Calculated properties

LiTlO in R-3m
functional: HSE06
calculated lowest direct bandgap: 2.43 eV
calculated energy gap including spin-orbit interaction: 2.04 eV
calculated minimum vertical band gap in the presence of SOC: 2.35 eV

MnP2O7 in P2_1, monoclinic
functional: HSE06
calculated lowest direct bandgap: 3.31 eV

C12H20MnN6O8S2 in C2/m, monoclinic
functional: HSE06
calculated lowest direct bandgap: 2.66 eV

CsMnICl6 in C2, monoclinic
functional: HSE06
calculated lowest direct bandgap: 1.39 eV
calculated energy gap including spin-orbit interaction: 1.30 eV

Yb2GaPO6 in I4/m, tetragonal
functional: HSE06
calculated lowest direct bandgap: 0.35 eV

C23H19N3S2 in C2, monoclinic
functional: HSE06
calculated lowest direct bandgap: 3.61 eV
calculated energy gap including spin-orbit interaction: 3.47 eV

Sr2CaMoO6 in Fm-3m, cubic
functional: HSE06
calculated lowest direct bandgap: 3.49 eV
calculated energy gap including spin-orbit interaction: 3.41 eV
experiment: Sr2CaMoO6 (P21/c): optical gap = 2.7 eV (at room temperature, from the onset of optical absorption), band gap = 2.7 eV (powder, diffuse reflectance)

NaPbCuO4 in Imma, orthorhombic
functional: HSE06
calculated lowest direct bandgap: 1.77 eV
calculated energy gap including spin-orbit interaction: 1.42 eV
calculated minimum vertical band gap in the presence of SOC: 1.78 eV

BaWF6 in C2/m, monoclinic
functional: HSE06
calculated lowest direct bandgap: 2.18 eV

MnO2 in P42/m
functional: r2SCAN+U
calculated lowest direct bandgap: 2.15 eV
experiment: MnO2 (β, P42/mnm): band gap = 0.26 eV

NaSn3SbTe5 in R3m, rhombohedral
functional: HSE06
calculated lowest direct bandgap: 0.30 eV
calculated energy gap including spin-orbit interaction: 0.05 eV
calculated minimum vertical band gap in the presence of SOC: 0.06 eV

TlHg2TcCl8 in P-1, triclinic
functional: HSE06
calculated lowest direct bandgap: 1.97 eV

ordered Rb0.5K0.5ZnP in P-3m1, trigonal
functional: HSE06
calculated lowest direct bandgap: 1.61 eV
calculated energy gap including spin-orbit interaction: 1.59 eV

Cs2Cu3SnF12 in R-3m, rhombohedral
functional: r²SCAN
calculated lowest direct bandgap: 1.28 eV
calculated energy gap including spin-orbit interaction: 1.26 eV

NaCaMnO4 in Cmcm, orthorhombic
functional: HSE06
calculated lowest direct bandgap: 3.75 eV

ordered Mg0.2Cd0.8S in R3m, rhombohedral
functional: HSE06
calculated lowest direct bandgap: 2.39 eV
calculated energy gap including spin-orbit interaction: 2.38 eV